Computed values

SOGGA run on Au2AgZn in P4/mmm, at 6 GPa (remark: without LO-TO splitting) finished: top optical phonon = 203 cm-1
vdW-DF run on rhombohedral perovskite KNbO3, ε_biax = +0.5% in the (10-10) plane finished: energy relative to the unstrained cell = 0.212 meV/atom, mean in-plane stress, positive in tension = 0.607 GPa
r2SCAN run on BaAgGaSn2 in I-4m2, No. 119 finished: volume = 27 Å³/atom
r²SCAN+SOC run on Mg2Y2AgAu3 in I4mm, No. 107 finished: energy of formation = -0.7 eV/atom
HSE06 run on NbMoN in Pmn21 finished: density of states within about 0.2 eV of the Fermi level = 0.518 states/eV per atom
rVV10 run on SnTi2Te6 in C2/m, No. 12 finished: shear modulus (Hill average) = 10.36 GPa, Young's modulus (Hill average) = 27.87 GPa, Poisson's ratio (Hill average) = 0.345
r2SCAN run on ScRhNiGa in F-43m, No. 216 finished: calculated band gap = 0.0 eV
SCAN run on Y6AlSn in P4/mmm, on the lattice of Sc6AlSn finished: calculated band gap = 0.0 eV
G0W0+BSE run on alpha-cristobalite SiO2 in P41212, +1% biaxial strain in the (001) plane, other dimensions held finished: binding energy of the lowest direct exciton = 1.318 eV, refractive index at 589 nm with excitons = 1.466; vs experiment: unstrained SiO2 (low-cristobalite, P41212): refractive index 1.487 (at 589 nm, 298 K, synthetic, mean index, white light, immersion); unstrained SiO2 (α-quartz, P3121): exciton binding energy 0.6 eV (single crystal, approximate, absorption edge minus first exciton peak)
r²SCAN+SOC run on Al5Ga in C2, No. 5 (remark: doubtful: the cell and its end members may not have kept one structure) finished: energy of mixing from Ga and Al in the R-3m structure = -34.02 meV/atom
HSE06 run on Au3Cu in Pm-3m, -3% uniaxial strain along [111] finished: calculated band gap = 0.0 eV; vs experiment: unstrained Au3Cu (ordered L1_2, Pm-3m): band gap 0 eV (metallic, no gap)
PBEsol run on ordered Ta1.5Nb2.5Pt in Amm2, No. 38 finished: density of states within about 0.2 eV of the Fermi level = 1.068 states/eV per atom
PBEsol run on Ag2Sb2Se3S3 in Cm, No. 8 finished: energy of formation = -0.1 eV/atom
PBEsol run on Ti3Ir2CuGa2Al in Amm2, No. 38 finished: energy of formation = -0.7 eV/atom
RPA@PBEsol run on CsCl-type RhAl (remark: doubtful: it includes the strain energy of another functional's geometry) finished: energy of formation = -1.1 eV/atom; vs experiment: formation enthalpy -212.7 kJ/mol (powder, direct synthesis calorimetry)
PBEsol run on Ge6SiC in R3m, +1% uniaxial strain along [0001], other dimensions held finished: density of states within about 0.2 eV of the Fermi level = 0.091 states/eV per atom, energy relative to the unstrained cell = 1.144 meV/atom, uniaxial stress, positive in tension = 1.842 GPa
HSE06 run on PrPdSn in P-62m, No. 189 finished: density of states within about 0.2 eV of the Fermi level = 0.211 states/eV per atom, spin polarisation near the Fermi level = 14.70 %, largest spin moment on one atom = 2.024 μB
HSE06 run on FrCs3Br4 in Cmmm, No. 65 finished: energy of formation = -1.9 eV/atom
r2SCAN run on Hf3Sn in P63/mmc, No. 194 finished: lowest optical phonon at the zone centre (negative if imaginary) = 49.76 cm⁻¹
HSE06 run on RbNbO3 in R3m finished: density = 5.486 g/cm³, mean distance to the nearest neighbour = 2.050 Å, lattice constant a = 5.774 Å, lattice constant c = 7.120 Å, mean distance from the Rb site to its 12 nearest neighbours = 2.897 Å
PBEsol run on MgLa2 in P4/mmm, No. 123 finished: volume = 31 Å³/atom
TM run on CrB-type TaB, ε_biax = +1.6% in the (001) plane finished: volume = 11 Å³/atom; vs experiment: unstrained TaB (Cmcm): volume 11.21 Å³/atom (diffraction)
PBEsol run on Lu2C3N6 in R32, +1.5% biaxial strain in the (10-10) plane finished: calculated band gap = 3.5 eV
PET-OMAD-S (machine-learned potential) run on TaB2 in Pmmn, No. 59 (remark: without LO-TO splitting) finished: top optical phonon = 736 cm-1
RPA@r²SCAN run on InGaAlBP4 in I-4 finished: energy of formation = -0.4 eV/atom
GFN1-xTB (tight binding) run on AgCu8 in I4/mmm, No. 139 finished: bulk modulus = 80 GPa
HISS+SOC run on LaHf2Al4 in I4/mmm, No. 139 finished: density of states within about 0.2 eV of the Fermi level = 0.507 states/eV per atom
HISS run on SrAg5 in F-43m, at 0.5 GPa (remark: doubtful) finished: density of states within about 0.2 eV of the Fermi level = 0.389 states/eV per atom
MACE-MPA-0 (machine-learned potential) run on Y2SiS in I41/amd, No. 141 finished: volume = 23 Å³/atom
ωB97X run on GaAl2As2P in Cm finished: calculated smallest direct gap = 6.804 eV
HSE06 run on ScAg2GaS4 in I-4 finished: calculated band gap = 3.0 eV
HISS run on Ba2MoZnN in P4/mmm (remark: doubtful: the result may have an error that comes from the set-up or the analysis) finished: largest spin moment on one atom = 1.669 μB